DFT results

Measurements on Na (Im-3m) find a volume of 37.98 Å³/atom (78 K, diffraction). We ran DFT (PBE) on cubic Na (Im-3m) and found that its volume is 37.0 Å³ per atom.
Measurements on MnSO4 (Cmcm) find a volume of 12.09 Å³/atom (diffraction). We ran LAK on orthorhombic MnSO4 (Cmcm) and found that its volume is 12.2 Å³ per atom.
Experimentally, CsBi4Te6 (C2/m) has a volume of 36.49 Å³/atom (293 K, diffraction). We ran r2SCAN+rVV10 on CsBi4Te6 (C2/m) and found that its volume is 37.0 Å³ per atom.
Experimentally, GdCd4O(BO3)3 (Cm) has a volume of 12.04 Å³/atom (293 K, diffraction). When monoclinic GdCd4O(BO3)3 (Cm) is calculated with DFT (PBEsol), the volume is 11.9 Å³ per atom.
Experimentally, ScRu (Pm-3m) has a volume of 16.43 Å³/atom (diffraction). We ran HSEsol on B2 ScRu (Pm-3m) and found that its volume is 15.8 Å³ per atom.
Experimentally, Cu2ZnGeSe4 (I-42m) has a volume of 21.73 Å³/atom (diffraction). We ran B3LYP on kesterite-type Cu2ZnGeSe4 and found that its volume is 23.3 Å³ per atom.
When Yb2Ni12P7 (P-6) is measured, the volume is 12.36 Å³/atom (diffraction). When hexagonal Yb2Ni12P7 (P-6) is calculated with DFT-LDA, the volume is 11.6 Å³ per atom.
When monoclinic WCl4 (C2/m) is calculated with BLYP, the volume is 63.6 Å³ per atom.